First-principles data

Crystal	Space group	measured	Theory	ΔHf [eV atom⁻¹]
Y5Pb3	P63/mcm	formation enthalpy = -518.4 kJ/mol (high-temperature direct synthesis calorimetry)	DFT-PBE	-0.60
InTlP2Se6	P-1	-	r2SCAN+rVV10	-0.37
SnGaKSe4	I222	-	LAK	-0.82
K2Si2O5	Cc	formation enthalpy = -2508.7 kJ/mol (monoclinic, 298 K)	LAK	-2.74
Pb2O3	P21/c	formation enthalpy = -491.7 kJ/mol (298 K)	BEEF-vdW	-0.97
TeCl4	C2/c	formation enthalpy = -320.8 kJ/mol (298.15 K, e.m.f.)	r2SCAN, corrected for spin-orbit coupling	-0.73
Ru4EuSb12	Im-3	-	r2SCAN+rVV10	-0.37
Heusler FeCo2Ge	-	formation enthalpy = -46.39 kJ/mol, or -0.1202 eV/atom (powder, 298 K, high-temperature direct synthesis calorimetry)	r2SCAN+rVV10	-0.22